Calculated properties

Formula & Symmetry & Case & Method & Remark & Result & experimental value \\
\hline
zinc metastannate & R32, #155 & initial space group R32 & DFT-PBEsol & doubtful & average high-frequency dielectric constant 4.868; n$_∞$ (orientational average) 2.206 & - \\
NbSe2Br2 & C2/m & +1.2% biaxial strain in the (001) plane & r2SCAN+D3(BJ)-ATM & doubtful & average high-frequency dielectric constant 6.554; n$_∞$ (orientational average) 2.560 & - \\
Ba$_2$ScTaO$_6$ & P4/mmm, #123 & +1.5% isotropic strain within the (110) plane & DFT-PBE & doubtful & average high-frequency dielectric constant 5.055; n$_∞$ (orientational average) 2.248 & - \\
HfSi$_2$C$_3$ & P6$_3$mc, #186 & - & DFT-PBE & doubtful & average high-frequency dielectric constant 11.07; n$_∞$ (orientational average) 3.328 & - \\
thallium chloride & Pm$\bar{3}$m, #221 & - & DFT-PBEsol & - & average high-frequency dielectric constant 5.873; n$_∞$ (orientational average) 2.423; linear birefringence (e-ray index minus o-ray index) 0.000 & electronic permittivity = 5.1 (table mostly at 300 K), refractive index = 2.247 (at 589 nm, 298 K) \\
ordered AlP$_{0.5}$As$_{0.5}$ & P3m1, #156 & - & DFT-PBEsol & - & average high-frequency dielectric constant 8.828 & - \\
vacancy-ordered double perovskite rubidium hexachlorostannate & - & uniaxially strained by +3% along [110], zero transverse strain & DFT-PBEsol & - & average high-frequency dielectric constant 2.890; n$_∞$ (orientational average) 1.700 & unstrained Rb2SnCl6 (Fm-3m): refractive index = 1.665 (powder, at 589 nm, grain immersion in white light) \\
β-silicon nitride & - & - & revPBE & - & average high-frequency dielectric constant 4.253; n$_∞$ (orientational average) 2.062; linear birefringence (e-ray index minus o-ray index) 0.021 & electronic permittivity = 4, refractive index = 2.05 (β, at 589 nm, least principal value) \\
B3 aluminum phosphide & - & +1% isotropic strain within the (111) plane & DFT-PBE & - & average high-frequency dielectric constant 8.160; n$_∞$ (orientational average) 2.857; linear birefringence (e-ray index minus o-ray index) -0.018 & unstrained AlP (F-43m): electronic permittivity = 7.54, refractive index = 3.03 (near band-gap wavelength) \\
rutile GeO2 & P42/mnm & +6.75% shear strain between [100] and [001] & DFT-PBE & - & average high-frequency dielectric constant 4.375; n$_∞$ (orientational average) 2.092 & unstrained GeO2 (P42/mnm): electronic permittivity = 4.1 (in the basal plane); unstrained GeO2 (tetragonal, rutile, P42/mnm): refractive index = 2.05 \\
TiGeO$_4$ & Cmmm, #65 & +0.8% isotropic strain within the (001) plane & DFT-PBE & doubtful & average high-frequency dielectric constant 6.036; n$_∞$ (orientational average) 2.457 & - \\
Zn2PI & P3m1 & - & PBE+D3(BJ) & doubtful & average high-frequency dielectric constant 7.375; n$_∞$ (orientational average) 2.716 & - \\
ordered ZnS$_{0.5}$Se$_{0.5}$ & P$\bar{4}$m2, #115 & - & DFT (r2SCAN) & - & average high-frequency dielectric constant 5.901 & - \\
wurtzite aluminum antimonide & - & - & DFT-PBEsol & doubtful & average high-frequency dielectric constant 11.68 & AlSb (F-43m): electronic permittivity = 10.2 (optical dielectric constant) \\
SrMg$_2$N$_2$ & P$\bar{3}$m1, #164 & -1.2% isotropic strain within the (0001) plane & DFT-PBEsol & - & average high-frequency dielectric constant 6.205; n$_∞$ (orientational average) 2.491 & - \\
BN & F-43m & - & DFT-PBEsol & - & average high-frequency dielectric constant 4.622; n$_∞$ (orientational average) 2.150; linear birefringence (e-ray index minus o-ray index) 0.000 & electronic permittivity = 4.5 (cubic, 300 K), refractive index = 2.1 (zinc blende, 300 K, infrared); BN (hexagonal layered (hBN), P63/mmc): size of the birefringence = 0.9 (single crystal, at 250 nm, optically negative, imaging spectroscopic ellipsometry) \\
Cs2AgInCl6 double perovskite & Fm-3m & - & DFT-PBEsol & doubtful & average high-frequency dielectric constant 3.991; n$_∞$ (orientational average) 1.998 & - \\
anatase hafnium oxide & - & - & DFT-PBE & - & average high-frequency dielectric constant 4.121; n$_∞$ (orientational average) 2.030; linear birefringence (e-ray index minus o-ray index) -0.026 & HfO2 (phase not stated): electronic permittivity = 4 (from refractive index squared), refractive index = 1.95 (infrared) \\
MgZn5O6 & R3 & - & DFT-PBEsol & doubtful & average high-frequency dielectric constant 4.668; n$_∞$ (orientational average) 2.160 & - \\
HfSnO$_4$ & Cmmm, #65 & +3% isotropic strain within the (001) plane & DFT (r2SCAN) & - & average high-frequency dielectric constant 4.287 & - \\
AlBN2 & P3m1 & - & DFT-PBEsol & - & average high-frequency dielectric constant 4.952 & - \\
RbH & Fm-3m & on the lattice of CsH & DFT-PBEsol & - & average high-frequency dielectric constant 2.812; n$_∞$ (orientational average) 1.677; linear birefringence (e-ray index minus o-ray index) 0.000 & - \\
CaZnO$_2$ & P3m1, #156 & -1.5% isotropic strain within the (11$\bar{2}$0) plane & DFT (r2SCAN) & - & average high-frequency dielectric constant 3.775; n$_∞$ (orientational average) 1.943 & - \\
TlSe-type TlInS2 & I4/mcm & - & DFT (r2SCAN) & doubtful & average high-frequency dielectric constant 6.905; n$_∞$ (orientational average) 2.628 & TlInS2 (C2/c): electronic permittivity = 6.55 (in the basal plane, 300 K, Wemple-DiDomenico fit to the visible and near-infrared index), refractive index = 2.58 (at 1100 nm, in the basal plane, 300 K, reflection and transmission) \\
InGa$_2$Al$_3$As$_6$ & P31m, #157 & - & DFT-PBE & doubtful & average high-frequency dielectric constant 12.06; n$_∞$ (orientational average) 3.473 & - \\
AuAlMo$_2$O$_8$ & P2, #3 & - & DFT-PBE & doubtful & average high-frequency dielectric constant 13.17 & - \\
tetragonal silver iodide & P4/nmm, #129 & - & PBE+D3(BJ) & doubtful & average high-frequency dielectric constant 5.968 & AgI (phase not stated): electronic permittivity = 4.9 \\
B1 rubidium chloride & - & - & DFT-PBEsol & - & average high-frequency dielectric constant 2.394; n$_∞$ (orientational average) 1.547; linear birefringence (e-ray index minus o-ray index) 0.000 & electronic permittivity = 2.19, refractive index = 1.493 (cubic, at 589 nm, 298 K) \\
cesium sodium yttrium chloride & Fm$\bar{3}$m, #225 & - & DFT-PBEsol & - & average high-frequency dielectric constant 2.851; n$_∞$ (orientational average) 1.688; linear birefringence (e-ray index minus o-ray index) 0.000 & - \\
rock-salt zinc oxide & Fm$\bar{3}$m, #225 & - & DFT-PBE & - & average high-frequency dielectric constant 5.530 & ZnO (wurtzite, P63mc): electronic permittivity = 3.73 (300 K, square of refractive index) \\
cubic calcium fluoride & - & +1.2% isotropic strain within the (001) plane & DFT-PBE & - & average high-frequency dielectric constant 2.286 & unstrained CaF2 (Fm-3m): electronic permittivity = 2.05 \\
ordered Cd$_{0.25}$Zn$_{0.75}$Te & Cm, #8 & pressure: 12 GPa & DFT-PBE & doubtful & average high-frequency dielectric constant 11.73; n$_∞$ (orientational average) 3.426 & - \\